1. lanthanum niobium rhenium nitride La2NbReN6 (R3): r2SCAN meta-GGA volume per atom 13 Å3/atom
2. rhenium cobalt phosphide ReCoP (Pnma): DFT (PBE) E_f -0.3 eV per atom
3. Cs2BaCdF6 (Fm-3m), no spin: r2SCAN meta-GGA volume per atom 21 Å3/atom
4. cesium magnesium chromium hydride Cs2MgCrH6 (P-3m1): r2SCAN meta-GGA E_f -0.3 eV per atom
5. rubidium gallium tantalum oxide Rb2GaTa3O10 (Cm): r2SCAN meta-GGA modulus of rigidity 40 GPa, E 102 GPa
6. Zn2NCl (Pna21): HSE06 hybrid DFT calculated energy gap 3.5 eV [expt.: band gap = 3.21 eV]
7. Ba2SrCl6 (Immm): G0W0 from r2SCAN, before the exciton calculated E_g (G0W0, no excitonic correction) 8.20 eV
8. Na3POS3 (Cmc21): r2SCAN meta-GGA volumetric mass density 2.17 g/cm³, energy relative to competing phases -11 meV per atom, cohesive energy of the solid 3.70 eV per atom
9. ordered Hf0.5Zr0.5O2 (P2_1): r2SCAN meta-GGA r2SCAN electronic dielectric constant 4.86
10. LiAgS (C2/m): HSE06 hybrid DFT calculated E_g (direct) 1.78 eV
11. CeRu4B4 (P42/nmc): r2SCAN meta-GGA volumetric mass density 9.25 g/cm³, energy relative to competing phases 40 meV per atom, cohesive energy of the solid 6.51 eV per atom, total density of states (TDOS) at E_F 0.20 per eV per atom
12. intermetallic Cs2HgSn (P3_121): r2SCAN meta-GGA calculated energy gap 0.9 eV
13. ordered Tl2Te0.25Se0.75 (P-4): DFT (PBE) net spin moment 0.0 μB/atom
14. indium tantalum sulfide InTaS2 (P6_3/mmc): r2SCAN meta-GGA bulk modulus 57 GPa
15. potassium magnesium palladium fluoride K2MgPdF6 (Pmma): r2SCAN meta-GGA volumetric mass density 3.76 g/cm³, cohesive energy of the solid 4.08 eV per atom
16. (CNCl)(CCl4) (P2_1/m): r2SCAN+D4 E_f -0.1 eV per atom